DFT results

Task: estimate the an optimally tuned hybrid with spin-orbit coupling result for monoclinic zinc molybdenum oxide (ZnMo2O7) [P2_1, no. 4].
Answer: calculated E_gap 5.88 eV

Q: What does an optimally tuned hybrid with spin-orbit coupling give for tetragonal barium sulfide (BaS2) [I4/mcm, no. 140]?
A: The calculated E_gap is 3.02 eV.
Experiment gives BaS2 (C2/c) a band gap of 2.72 eV (nanostructure, diffuse reflectance).

Task: estimate the r2SCAN+U result for orthorhombic Mn16O31N [Fmm2, no. 42].
Answer: calculated E_gap 0.67 eV

Task: estimate the r2SCAN result for monoclinic iron zinc boride (Fe3ZnB2) [C2/m, no. 12].
Answer: calculated E_gap 0.00 eV

Q: What does HSE06 give for rhombohedral chromium fluoride (CrF3) [R-3c, no. 167]?
A: The calculated E_gap is 5.35 eV.

Q: What does HSE06 give for trigonal lead lanthanum bromide (PbLa2Br2) [P-3m1, no. 164]?
A: The calculated E_gap is 0.48 eV.

Task: estimate the r2SCAN+rVV10 result for tetragonal barium actinium telluride (BaAc5Te8) [I-4, no. 82].
Answer: calculated E_gap 0.00 eV

Q: What does r2SCAN+rVV10 give for monoclinic lutetium indium selenide (LuIn7Se20) [Cm, no. 8]?
A: The calculated E_gap is 1.04 eV.

Task: estimate the r2SCAN result for CeFe4Al8 [I4/mmm].
Answer: calculated E_gap 0.00 eV

Task: estimate the HSE06 result for monoclinic manganese gallium fluoride (MnGaF5) [C2/c, no. 15].
Answer: calculated E_gap 4.84 eV

Q: What does r2SCAN+rVV10 give for CuPt-ordered Ga0.5Al0.5As?
A: The calculated E_gap is 1.37 eV.

Task: estimate the HSE06 result for cubic Ag3Ge5P6 [I-43m, no. 217].
Answer: calculated E_gap 0.90 eV
As measured, it has a band gap of 0.76 eV (single crystal, p-type).

Task: estimate the DD-RSH-CAM with spin-orbit coupling result for tetragonal ordered CdSe0.5S0.5 [I-42d, no. 122].
Answer: calculated E_gap 2.20 eV

Task: estimate the r2SCAN+rVV10 result for tetragonal potassium terbium selenide (KTbSe4) [P4/nbm, no. 125] (remark: 4f levels left out).
Answer: calculated E_gap 0.74 eV
In experiments on it, the band gap is 1.65 eV (UV-vis reflectance).

Q: What does r2SCAN+rVV10 give for triclinic silver gallium selenide (AgGa15Se40) [P1, no. 1]?
A: The calculated E_gap is 0.38 eV.

Q: What does HSE06 give for Ca2Mo3O8 [Cm]?
A: The calculated E_gap is 1.57 eV.

Q: What does HSE06 give for orthorhombic Y2FeSbO7 [Imma, no. 74]?
A: The calculated E_gap is 3.39 eV.

Task: estimate the HSE06 result for triclinic yttrium silver bismuth selenide (Y15Ag16BiSe32) [P1, no. 1].
Answer: calculated E_gap 2.11 eV

Task: estimate the DD-r2SCANH with spin-orbit coupling result for monoclinic Tl5Ag3(P2S6)2 [C2/c, no. 15].
Answer: calculated E_gap 2.74 eV

Task: estimate the r2SCANh result for tetragonal Ag16ScGa7B8S32 [I-4, no. 82].
Answer: calculated E_gap 2.81 eV

Task: estimate the HSE06 result for monoclinic sodium iron oxide (Na3Fe5O9) [C2/c, no. 15].
Answer: calculated E_gap 3.66 eV

Task: estimate the r2SCAN result for Pu2ZnBi4 [P-4m2].
Answer: calculated E_gap 0.00 eV

Task: estimate the HSE06 result for rhombohedral Ba2CuO2Br [R-3m, no. 166].
Answer: calculated E_gap 3.83 eV

Task: estimate the HSE06 result for epsilon-VO(PO4) [Cc, no. 9].
Answer: calculated E_gap 3.30 eV

Q: What does r2SCAN+rVV10 give for monoclinic silver bismuth sulfide (Ag3Bi8S13) [C2/m, no. 12]?
A: The calculated E_gap is 0.00 eV.

Task: estimate the HSE06 result for triclinic titanium oxide (Ti8O13) [P-1, no. 2].
Answer: calculated E_gap 0.99 eV

Q: What does r2SCAN give for tetragonal Zr8Ge7OsO32 [I-4, no. 82]?
A: The calculated E_gap is 1.37 eV.

Task: estimate the HSE06 result for cubic yttrium scandium oxide (Y3ScO6) [Ia-3, no. 206].
Answer: calculated E_gap 5.36 eV

Task: estimate the HSE06 result for Sr2Zn2As3 [C2/m].
Answer: calculated E_gap 0.65 eV

Task: estimate the HSE06 result for trigonal HgSb4Te7 [P-3m1, no. 164].
Answer: calculated E_gap 0.06 eV

Q: What does HSE06 give for RbNbOI4 [C2]?
A: The calculated E_gap is 1.71 eV.

Task: estimate the evGW0 result for Mg2InTaO6 [R3].
Answer: calculated E_gap 5.87 eV